Task: estimate the r2SCAN+rVV10 result for germanium diiodide (space group P63mc).
Answer: orientationally averaged effective hole mass (harmonic average) 1.340 m₀

Q: What does WC give for tetrataenite (FeNi)?
A: The density of states N(E) averaged over approximately EF ± 0.2 eV is 0.642 states/eV per atom, the average Fermi velocity is 4.481 10⁵ m/s, the spin polarization P close to the Fermi level is -23.86 % and the maximum atom-resolved spin moment is 2.518 Bohr magnetons.
Experiment gives FeNi (alloy, Fm-3m) an ordered moment of 2.6 μB (for Fe, neutron diffuse scattering).

Task: estimate the r²SCAN result for HfPd9Sn2 (space group P4/mmm).
Answer: formation energy per atom -0.64 eV/atom

Task: estimate the HSE result for beta-CuCNS (space group R3m) (ε_[11-20] = -0.8%, uniaxial).
Answer: a 3.894 Å, c-axis lattice parameter 16.43 Å, mass per unit volume 2.825 g/cm^3, mean nearest-neighbour (NN) spacing 1.476 Å, shortest bond length from S to its first coordination sphere 1.656 Å and maximum distance from S to its first-shell neighbors 1.656 Å
In experiments on unstrained CuCNS (3-layer polytype, R3m), a = 3.857, c = 16.449 Å (powder X-ray diffraction). In experiments on unstrained CuCNS (phase not stated), the density is 2.846 g/cm³.

Task: estimate the HSE result for BeZnSeTe (space group Pmm2).
Answer: calculated bandgap 2.34 eV

Task: estimate the r²SCAN result for Rb2PdH6 (space group Fm-3m) (biaxial ε∥ = -0.5%, (001) plane).
Answer: ΔE vs. the undeformed cell 0.070 meV per atom and mean in-plane stress (negative in compression) -0.133 GPa

Task: estimate the LDA+SOC result for CsKCa2As2 (space group P4mm).
Answer: orientationally averaged effective hole mass (harmonic average) 0.642 m₀, Hill-averaged shear modulus GH 9.20 GPa, Young's modulus (Voigt–Reuss–Hill average) 24.63 GPa, elastic stiffness c11 50.04 GPa and elastic stiffness c12 7.74 GPa

Task: estimate the TM result for EuS2 (space group P21/c).
Answer: total magnetic moment per atom 2.06 μ_B/atom

Task: estimate the GGA-PBEsol result for C4H7BrINTe2 (space group Cc).
Answer: mean atomic volume 15.9 Å³ per atom

Task: estimate the DFT-LDA result for chromium monocarbide (space group Fm-3m).
Answer: density of states N(E) averaged over approximately EF ± 0.2 eV 1.067 states/eV per atom, average Fermi velocity 3.127 10⁵ m/s and maximum atom-resolved spin moment 0.088 Bohr magnetons

Q: What does HSE give for PbBiTe3 (space group P21/m)?
A: The calculated bandgap is 0.00 eV.

Q: What does MACE-MPA-0 (machine-learned potential) give for ScTi3N4 (space group P63/mmc)?
A: The Hill-averaged shear modulus GH is 159.3 GPa, the Young's modulus (Voigt–Reuss–Hill average) is 391.4 GPa, the elastic stiffness c11 is 461.5 GPa, the elastic stiffness c12 is 128.8 GPa, the elastic stiffness c13 is 133.5 GPa and the elastic stiffness c33 is 447.6 GPa.

Task: estimate the HSE result for LiTaSe3 (space group R3c) (remark: without LO-TO splitting).
Answer: highest Γ-point phonon frequency 305 cm⁻¹

Q: What does MS-B86bl give for Na2Sb2SeS3 (space group R-3m) (remark: doubtful)?
A: The orientationally averaged effective hole mass (harmonic average) is 1.051 m₀.

Q: What does MS2 give for Li3GaH6 (space group C2/m)?
A: The CBM effective mass is 0.48 m₀.

Q: What does r²SCAN give for Zr8In4Cd3Ga (space group I4/mmm) (ε_[001] = -0.5%, uniaxial)?
A: The mean atomic volume is 21.3 Å³ per atom.